1. hexagonal Ba2SrI6 [#189]: r2SCAN+rVV10 volume per atom 39.8 Å³/atom
2. FeAl2O4 [P1]: r2SCAN+U volume per atom 9.7 Å³/atom; vs experiment: FeAl2O4 (Fd-3m): volume 9.69 Å³/atom (diffraction)
3. Ag2GaGeS4 [I-4]: r²SCAN volume per atom 22.6 Å³/atom
4. monoclinic PrHo3S6 [#11]: r²SCAN volume per atom 23.5 Å³/atom
5. rhombohedral ScNbC2 [#166]: r²SCAN volume per atom 11.8 Å³/atom
6. tetragonal LaCu2Zn2 [#139]: r²SCAN volume per atom 18.1 Å³/atom
7. orthorhombic bismuth orthoborate [#33]: r²SCAN volume per atom 12.7 Å³/atom; vs experiment: BiBO3 (P21/c): volume 13.07 Å³/atom (diffraction)
8. monoclinic RbNaTl2Br4 [#10]: r2SCAN+rVV10 volume per atom 34.7 Å³/atom
9. Ba2YZrO6 [C2/m]: r²SCAN volume per atom 15.9 Å³/atom
10. C16H14Br2N2 [P21/c]: r2SCAN+rVV10 volume per atom 10.4 Å³/atom
11. tetragonal Ca2MnPt4Ge3 [#115]: r²SCAN volume per atom 18.7 Å³/atom
12. tetragonal Zr2Pt9Al [#123]: r²SCAN volume per atom 15.8 Å³/atom
13. rhombohedral Rb4Bi3SbSe8 [#166]: r2SCAN+rVV10 volume per atom 31.3 Å³/atom
14. orthorhombic Ti6TaCo5 [#71]: r²SCAN volume per atom 13.9 Å³/atom
15. Li3SmTb2Te6 [C2/m]: r2SCAN+rVV10 volume per atom 28.8 Å³/atom
16. ScNi2P2 [P4/nmm]: r²SCAN volume per atom 13.2 Å³/atom
17. La8RhCu2 [C2/m]: r²SCAN volume per atom 29.6 Å³/atom
18. RbPb2LaBr8 [P2/m]: r2SCAN+rVV10 volume per atom 38.1 Å³/atom
19. trigonal Mg2Ir3Sn [#164]: r²SCAN volume per atom 15.3 Å³/atom
20. orthorhombic Ti4TaPd3 [#47]: r²SCAN volume per atom 16.0 Å³/atom
21. SrAlON [Pca21]: r²SCAN volume per atom 14.2 Å³/atom
22. orthorhombic Sc6AgZn5 [#65]: r²SCAN volume per atom 18.7 Å³/atom
23. monoclinic MgAg2Ga6 [#14]: r²SCAN volume per atom 18.6 Å³/atom
24. CuCrTiS4 [Cm]: r²SCAN volume per atom 16.8 Å³/atom
25. NiMn3Cm4O12 [P-1]: r2SCAN+U volume per atom 11.6 Å³/atom
26. Mo3FeB3 [Cmcm]: r²SCAN volume per atom 10.3 Å³/atom
27. orthorhombic Mg14HfCu [#38]: r²SCAN volume per atom 21.4 Å³/atom
28. Mn3Pt4Zn [Pmmm]: r²SCAN volume per atom 14.6 Å³/atom
29. orthorhombic DyNiO3 [#62]: r2SCAN+U volume per atom 10.6 Å³/atom
30. tetragonal La2Ni4ZnP3 [#115]: r²SCAN volume per atom 15.6 Å³/atom
31. monoclinic Y4SiTeSe2 [#10]: r2SCAN+rVV10 volume per atom 25.5 Å³/atom
32. monoclinic Mn2NiPt8 [#12]: r²SCAN volume per atom 14.8 Å³/atom